- ordered Sn0.5Ge0.25Si0.25 (C2, monoclinic): HSE06 theoretical electronic band gap 0.44 eV
- SiO2 (Ama2, orthorhombic): mBJ theoretical electronic band gap 9.15 eV; vs lab value: SiO2 (α-quartz, P3121): band gap 8.9 eV
- Ni4Mn3Cu (Fmm2, orthorhombic): LDA theoretical electronic band gap 0.00 eV
- Ti4N (Pm-3m, cubic), cell parameters taken from Zr4N: PBEsol+SOC theoretical electronic band gap 0.00 eV
- Pd2B (Pnnm, orthorhombic), +1% strain applied along the [001] axis: HSEsol theoretical electronic band gap 0.00 eV
- CdSiO3 (R-3, rhombohedral): r²SCAN+rVV10 theoretical electronic band gap 3.15 eV; vs lab value: CdSiO3 (P21/c): band gap 5.1 eV (powder, 10 K, synchrotron UV-VUV luminescence excitation edge)
- Mg3NbSbO8 (R3m, rhombohedral): r²SCANh theoretical electronic band gap 3.58 eV
- NbCo3Al2 (P4/mmm, tetragonal), external pressure of 10 GPa: HSEsol theoretical electronic band gap 0.00 eV
- TiSi3O8 (Pmmm, orthorhombic): r2SCAN theoretical electronic band gap 1.49 eV
- NaZnSeH (R-3m, rhombohedral), +1.5% biaxial strain in (11-20), no Poisson relaxation: HSE06 theoretical electronic band gap 3.21 eV
- Al4Ga4P3As4Sb (Pm, monoclinic): GW (G0W0 from r²SCAN) theoretical electronic band gap 1.47 eV
- ScInAl2N4 (C2/m, monoclinic): HSE03 theoretical electronic band gap 2.96 eV
- Th2As2Se (P-3m1): M06-2X theoretical electronic band gap 2.50 eV
- H5NCl2 (Imm2, orthorhombic): DD-PBE0 theoretical electronic band gap 9.04 eV
- YScV2O8 (I-4m2, tetragonal): HSE06 theoretical electronic band gap 4.26 eV
- RbTaF6 (Fm-3m, cubic): r2SCAN theoretical electronic band gap 7.28 eV
- Mg2BN2I (C2/c, monoclinic): SCAN+rVV10 theoretical electronic band gap 4.04 eV
- CsMgAgS2 (Cmme, orthorhombic), -1.5% equibiaxial strain in (010): HISS+SOC theoretical electronic band gap 3.63 eV
- Ni4Ag (R-3m, rhombohedral): PBEsol+SOC theoretical electronic band gap 0.00 eV
- Rb2PdCl2FBr (Amm2, orthorhombic): GW (G0W0 from r²SCAN) theoretical electronic band gap 4.37 eV
- BaLa2SnO6 (R3, rhombohedral), [0001] axis strained by +3%, remaining dimensions unchanged: RS-DDH theoretical electronic band gap 5.37 eV
- Hf2Si (I4/mcm, tetragonal), +1% strain applied along the [110] axis: HSE06 theoretical electronic band gap 0.00 eV
- TiPtS3Te (P3m1): r2SCAN theoretical electronic band gap 0.00 eV
- MgGa2Te4 (P-42m, tetragonal): SOGGA theoretical electronic band gap 0.66 eV